LiInOTe [Pmm2], biaxially strained by -2.25% in the (001) plane by PBE -> DOS within ~0.2 eV of E_F 0.278 states/eV per atom, mean carrier speed at the Fermi energy 4.802 10⁵ m/s, avg. in-plane stress (+ = tension) -1.018 GPa
LaGe3 [Pm-3m] by MACE-MPA-0 (machine-learned potential) -> longitudinal wave speed c_L in a polycrystal 4.190 km/s, v_t (polycrystal) 2.251 km/s, θ_D from the mean sound velocity 266.9 K
Ge7Si [P3m1], biaxially strained by -1% in the (0001) plane by MACE-MPA-0 (machine-learned potential) -> cell volume per atom 22.7 Å³ per atom
KScHf2O6 [Amm2] by PW91 (remark: doubtful) -> conduction-band effective mass 2.05 m₀
FeOF [Pmn21], -2.4% biaxial strain in the (001) plane by PBEsol -> cell volume per atom 10.5 Å³ per atom
KLi2BN2 [I4/mmm], (110) in-plane biaxial strain of +1.5%, no out-of-plane cell relaxation by LDA -> average nearest-neighbor distance 1.836 Å, shortest N–neighbor distance in the first coordination shell 1.339 Å, d_max from N to its first coordination shell 1.339 Å
HfZr2S6 [P-3m1], +0.75% shear strain between [1-100] and [11-20] by rev-vdW-DF2 -> harmonic mean of the directional hole effective masses 0.697 m₀, energy relative to the unstrained structure 0.238 meV per atom, shear stress τ 0.421 GPa
Nb2WMo [Pmm2], (001) in-plane biaxial strain of +2%, no out-of-plane cell relaxation by PBE -> DOS within ~0.2 eV of E_F 0.686 states/eV per atom, avg. in-plane stress (+ = tension) 8.972 GPa
Cs2TaNbO6 [P4/mmm] by LDA -> G_VRH 129.9 GPa, Young's modulus (Voigt–Reuss–Hill average) 320.9 GPa, elastic stiffness coefficient c11 400.3 GPa, elastic stiffness coefficient c12 102.7 GPa, elastic stiffness coefficient c13 102.6 GPa
Pb4SeTe3 [P4/mmm] by PBE -> G_VRH 25.66 GPa, Young's modulus (Voigt–Reuss–Hill average) 63.72 GPa, elastic stiffness coefficient c11 74.53 GPa, elastic stiffness coefficient c12 42.98 GPa, elastic stiffness coefficient c13 6.93 GPa, elastic stiffness coefficient c33 107.2 GPa
YAl4N5 [R-3m] by PBEsol -> ρ 4.686 g/cm3, average nearest-neighbor distance 2.090 Å, lattice parameter a 2.990 Å, lattice parameter c 36.64 Å, average Al-site bond length (6 nearest neighbors) 2.074 Å
hexagonal Gd2O3 [P-3m1] by PBEsol+U -> largest atomic spin magnetic moment 6.848 μB
Ba2Hf2N3F3 [P4mm] by r²SCAN -> DOS within ~0.2 eV of E_F 0.106 states/eV per atom
ScNbO4 [Pmn2_1] by PBEsol -> d_max from O to its first coordination shell 2.140 Å
PbSnI6 [R3] by PBE+D3 -> G_VRH 5.16 GPa, Young's modulus (Voigt–Reuss–Hill average) 13.43 GPa, elastic stiffness coefficient c11 19.23 GPa, elastic stiffness coefficient c12 7.55 GPa, elastic stiffness coefficient c13 7.40 GPa
LiI [P6_3mc], biaxially strained by -2.25% in the (0001) plane by PET-MAD-S 1.6 (machine-learned potential) -> cell volume per atom 31.9 Å³ per atom [measured: unstrained LiI (Fm-3m): volume = 27.00 Å³/atom (diffraction)]
Gd5AgS8 [I-4] by PBE+U -> lattice parameter a 8.413 Å, lattice parameter c 8.467 Å
TiO2 [Pnma] by GFN1-xTB (tight binding) (remark: doubtful: it relaxed to a cell whose proportions differ from the given one's by over 8%) -> calculated minimum direct energy gap 2.128 eV [measured: TiO2 (anatase, I41/amd): smallest direct gap = 3.98 eV (experiment quoted from earlier work)]
Ge3N4 [P31c], (11-20) in-plane biaxial strain of +3%, no out-of-plane cell relaxation by CHGNet 0.3.0 (machine-learned potential) -> energy relative to the unstrained structure 18.94 meV per atom, avg. in-plane stress (+ = tension) 7.363 GPa
Al4N3Cl3, sheet by PBE -> calculated E_g 3.01 eV
WMoSi4 [Cmme], biaxially strained by -2% in the (010) plane by optB88-vdW -> cell volume per atom 13.4 Å³ per atom
Hg2Zn2SeTe3 [R3m] by Stillinger-Weber (force field) (remark: without LO-TO splitting) -> highest phonon wavenumber at q = 0 (without LO–TO splitting) 273 cm⁻¹
Y6ScAlN8 [C2/m] by PET-OMAD-S (machine-learned potential) -> formation energy per atom -1.74 eV per atom
HfMoN2 [P-6m2], same cell size and shape as HfZrN2 by AM05 -> calculated E_g 0.00 eV
Ag3Cu3Sn2 [Pm], biaxially strained by +0.75% in the (001) plane by r²SCAN -> DOS within ~0.2 eV of E_F 0.227 states/eV per atom
MoWS4, 2D sheet by optB86b-vdW -> ionization potential 5.98 eV
bcc Co by revPBE -> cell volume per atom 11.4 Å³ per atom [measured: Co (Fm-3m): volume = 11.13 Å³/atom (291 K, diffraction)]
PdAuSn2 [P-3m1], uniaxial strain ε = +1% along [0001] by PBEsol -> cell volume per atom 21.0 Å³ per atom
Sn2GeSi [P-4m2] by r²SCAN (remark: doubtful: the gap is so narrow that the bands may be inverted) -> harmonic mean of the directional hole effective masses 0.042 m₀
InGa6AlN8 [Cm], uniaxial strain ε = +1.5% along [100] by PET-OMAD-S (machine-learned potential) -> energy relative to the unstrained structure 2.275 meV per atom, uniaxial stress σ (positive in tension) 4.144 GPa
NiAs-type PtSn by LDA+SOC -> D(E_F) 0.369 states/eV per atom, mean carrier speed at the Fermi energy 9.688 10⁵ m/s
AgZnH2 [P4/mmm] by PET-OMAD-S (machine-learned potential) -> cell volume per atom 10.8 Å³ per atom